Simulation summary

CaPbF₄ (space group R3̄m), under biaxial strain of -1% in the (0001) plane by PET-MAD-S 1.6 (machine-learned potential) → volume per atom 15.3 A^3/atom
CaS (space group Fm3̄m), cell parameters taken from SrS by r2SCAN (remark: without LO-TO splitting) → highest-frequency Γ mode without LO–TO splitting 143 1/cm
B2 NiAl by LDA → incompressibility 182 GPa; vs lab value: bulk modulus = 158 GPa
CrTe₂, 2D form, uniaxial strain εyy = +2%, y in-plane and ⊥ shortest lattice vector by PBEsol → vacuum work function 5.10 eV
CdZnTe₂ (space group Cm), under biaxial strain of +1.5% in the (001) plane by HSE06@PBE → theoretical minimum direct energy gap 1.562 eV
trigonal Te (space group P3221), -1.6% uniaxial strain along [1-100] by revPBE → volume per atom 36.5 A^3/atom; vs lab value: unstrained Te (P3121): volume = 34.00 Å³/atom (diffraction)
cubic Ag2O (space group Pn-3m), -0.5% biaxial strain in the (001) plane by HSE06 → theoretical minimum direct energy gap 1.225 eV; vs lab value: unstrained Ag2O (Pn-3m): band gap = 1.46 eV
2H-SnS2 (space group P-3m1) by LDA → incompressibility 44 GPa; vs lab value: bulk modulus = 27.9 GPa
Ta2O5 (space group Pmm2) by PET-MAD-S 1.6 (machine-learned potential) → volume per atom 12.4 A^3/atom; vs lab value: Ta2O5 (Pmmm): volume = 12.73 Å³/atom (diffraction)
Ti₅S₈ (space group C2/m), under biaxial strain of +1.2% in the (001) plane by GFN1-xTB (tight binding) (remark: doubtful: it relaxed to a cell whose proportions differ from the given one's by over 8%) → N(E) within ~0.4 eV of EF 1.565 states/eV per atom, energy difference ΔE with respect to the unstrained lattice 2.631 meV per atom, direction-averaged in-plane stress σip (positive for tension) 1.538 GPa
Ta3Ru5B2 (space group P4/mbm) by PBE → theoretical band gap Eg 0.00 eV
GeBiGa₃Te₇ (space group P3m1), cell parameters taken from GeBiSb₃Te₇ by r²SCAN+rVV10 → N(E) within ~0.4 eV of EF 0.404 states/eV per atom
AgCuPdIn (space group F4̄3m) by r²SCAN+rVV10 → lowest optical-branch frequency at the BZ center (negative for an imaginary mode) 121.0 1/cm
TaNbN₂ (space group P6̄m2) by LDA → unit-cell edge length a 2.917 Å, c-axis length 5.702 Å, volumetric mass density 11.93 g/cm^3, mean nearest-neighbor separation 2.204 Å, smallest first-neighbour distance of niobium 2.210 Å, maximum first-shell Nb–neighbour separation r_max 2.210 Å
AlOCl, 2D form by r2SCAN → ionisation energy 8.26 eV
CuPt-ordered GaAlAs₂ (space group R3m), uniaxially strained by +2.4% along [0001] by PET-OMAD-S (machine-learned potential) → energy difference ΔE with respect to the unstrained lattice 4.763 meV per atom, uniaxial stress σ (positive in tension) 2.764 GPa